Computed values

HSE06 run on Rb2BiInF6 [C2/m] finished: calculated band gap = 1.89 eV
r2SCAN+rVV10 run on CsNbMo2Te3 [P21/m] finished: volume = 29.9 A^3/atom
HSE06 run on Li2MgGe [Fm-3m] finished: E_f = -0.30 eV per atom
PBE run on pavonite (AgBi3S5) finished: net spin moment = 0.00 μB/atom
HSE06 run on LiHf2AsS3 [P21/m] finished: calculated minimum direct band gap = 0.73 eV
r²SCAN run on Pd6HgAl [P4/mmm] finished: E_f = -0.40 eV per atom
r²SCAN run on Na2PbCl4 [I4/mmm] finished: calculated band gap = 3.08 eV
r²SCAN run on NiP [Pbca] finished: net spin moment = 0.00 μB/atom
r2SCAN+rVV10 run on MoH2S2 [P-6m2] finished: E_f = -0.58 eV per atom
r2SCAN+rVV10 run on Ta2Be10C7 [P-3m1] finished: volume = 7.7 A^3/atom
r²SCAN run on BaY2CuO5 [Pnma] finished: volume = 13.7 A^3/atom [experiment: volume 13.65 Å³/atom (diffraction)]
r2SCAN+rVV10 run on Cs2AcBr5 [Cmcm] finished: net spin moment = 0.00 μB/atom
r²SCAN run on Tl2Co3O3(SO4)2 [P321] finished: calculated band gap = 0.57 eV
r2SCAN+rVV10 run on Tl2MnCr2O6 [C2/c] finished: E_f = -1.91 eV per atom
r2SCANh run on SrZnOS [I212121] finished: net spin moment = 0.00 μB/atom
r2SCAN+rVV10 run on AgBiS2 [R-3m] finished: crystal density = 7.24 g cm⁻³, formation energy with respect to competing phases = -3 meV per atom, cohesive energy of the solid = 3.30 eV per atom [experiment: AgBiS2 (matildite, P-3m1): density 6.9 g/cm³ (measured density)]
PBE run on LiB3N6 [P31m] finished: E_f = -0.64 eV per atom
r²SCAN run on C14 Laves phase LuOs2, nonmagnetic calculation finished: G = 56 GPa, elastic modulus = 157 GPa
r2SCAN+U run on Li3Co2(PO4)(P2O7) [P1], element: Li finished: average Li binding energy = 4.66 eV per atom, average voltage for full Li extraction = 4.66 V, ΔV/V0 on Li insertion (V0 = volume of the Li-free host) = 2.2 %, energy of the fully Li-extracted structure relative to competing phases = 107 meV per atom, gravimetric energy density as a cathode for Li-ion batteries = 920 Wh/kg
HSE06 run on PbS [P213] finished: calculated band gap = 1.88 eV [experiment: PbS (Fm-3m): band gap 0.41 eV (bulk)]
r²SCAN run on Li3Ca3SbAs2 [P-62m] finished: crystal density = 3.46 g cm⁻³, formation energy with respect to competing phases = 4 meV per atom, cohesive energy of the solid = 3.33 eV per atom
r2SCAN+rVV10 run on Li3EuSb2 [P-3m1] finished: B0 = 39 GPa
r2SCAN+D4 run on TiGeTe2Se [Pnma] finished: E_f = -0.64 eV per atom
HSE06 run on Ca3La2N3 [I4/mmm] finished: E_f = -0.91 eV per atom